formula; symmetry; case; functional; remark; result; experiment
IrTaTe4; -; atomically thin sheet; r2SCAN; doubtful: it includes the strain energy of another functional's geometry; ΔH_f -0.41 eV per atom; -
Al3Pt; P4/mmm; at the lattice parameters of CuAl3; PBEsol; -; calculated E_g 0.00 eV; -
FeRuBi2O6; R3; (0001) biaxial strain, ε_∥ = +2.4%, ε_⊥ = 0; PBE; not the ground state; "average nearest-neighbor distance 2.092 Å; minimum distance from Fe to its nearest neighbors 1.989 Å; longest Fe–neighbour distance in the first coordination sphere 2.285 Å"; -
rutile TeO2; -; -; PBEsol; -; calculated E_g 0.00 eV; TeO2 (amorphous): optical gap 3.79 eV (UV optical absorption)
MoWO6; Amm2; uniaxial strain ε = -1.5% along [010]; PBE; -; "length of lattice vector a 7.468 Å; b 5.476 Å; c 5.632 Å; mass density 5.418 g/cm^3; average nearest-neighbor distance 1.800 Å; minimum distance from Mo to its nearest neighbors 1.740 Å"; -
C40 TaSi2; P6222; -; RPBE; -; D(E) averaged from about 0.2 eV below to about 0.2 eV above E_F 0.366 states/eV per atom; -
GeSb2O6; R3; -; PBEsol; -; lowest q = 0 optical phonon frequency ν_opt (minus sign if imaginary) 98.11 cm-1; -
CoB; Cmcm; -; PBEsol; -; "Fermi-level density of states 0.346 states/eV per atom; mean magnitude of the group velocity on the Fermi surface 3.212 10⁵ m/s"; -
SnNiAg2; Fm-3m; -; PBEsol; -; atomic volume 16.4 Å3/atom; -
NbN; Fm-3m; -; PBEsol; -; atomic volume 10.5 Å3/atom; volume 10.57 Å³/atom (diffraction)
rhombohedral GaLaO3; R-3c; +2.4% biaxial strain in the (0001) plane; PBE; -; "length of lattice vector a 5.729 Å; c 13.27 Å; mass density 6.781 g/cm^3; average nearest-neighbor distance 2.115 Å; minimum distance from La to its nearest neighbors 2.439 Å; longest La–neighbour distance in the first coordination sphere 2.439 Å"; "unstrained GaLaO3 (R-3c): a = 5.543, c = 13.433 Å (diffraction); unstrained GaLaO3 (perovskite, Pnma): density 7.208 g/cm³ (from unit-cell volume)"
As2Sb2STe5; -; atomically thin sheet; r²SCAN+D3(BJ); doubtful; CBM depth below vacuum 4.93 eV; -
gamma-CuTi-type AgTi; -; -; r2SCAN; doubtful; mean magnitude of the group velocity on the Fermi surface 3.005 10⁵ m/s; -
TiPbO2Se; P4/mmm; -; PBEsol; -; atomic volume 16.2 Å3/atom; -
MoRu4NbC6; P-6m2; uniaxial strain ε = +4.5% along [0001]; PBEsol; -; atomic volume 10.2 Å3/atom; -
rutile-type IrO2; -; at p = 8 GPa; PET-MAD-S 1.6 (machine-learned potential); -; atomic volume 10.3 Å3/atom; IrO2 (P42/mnm) at ambient pressure: volume 10.68 Å³/atom (diffraction)
open-framework Si (Si24); -; -; PET-OMAD-S (machine-learned potential); -; atomic volume 21.6 Å3/atom; Si (Fd-3m): volume 20.02 Å³/atom (298 K, diffraction)
rock salt TaC; Fm-3m; uniaxial strain ε = +1% along [111]; PBE; -; calculated E_g 0.00 eV; -
Al3NPAs; Imm2; -; r2SCAN; without LO-TO splitting; ω_max(Γ) 535 cm-1; -
GaNiLiF6; P-31c; -; r2SCAN; -; maximum spin magnetic moment on a single atom 1.790 Bohr magnetons; -
Al8BC5; R-3m; -1.6% uniaxial strain along [0001]; PET-OMat-S (machine-learned potential); -; "strain energy per atom 2.892 meV atom⁻¹; uniaxial stress (tension positive) -4.670 GPa"; -
ReWPb2O6; Fm-3m; -; PBEsol; -; ΔH_f -1.44 eV per atom; -
Mn2STe; Pm; +1.5% [100] uniaxial strain, lateral dimensions fixed; PBEsol; -; magnetic moment per atom 0.00 Bohr magnetons per atom; -
SnFeCu2Se4; Fmm2; (100) in-plane biaxial strain of -2.4%; PW91; -; calculated E_g 0.00 eV; SnFeCu2Se4 (stannite, I-42m): optical gap 1.05 eV (approximate, film grown at 350 C, UV-visible spectrophotometry)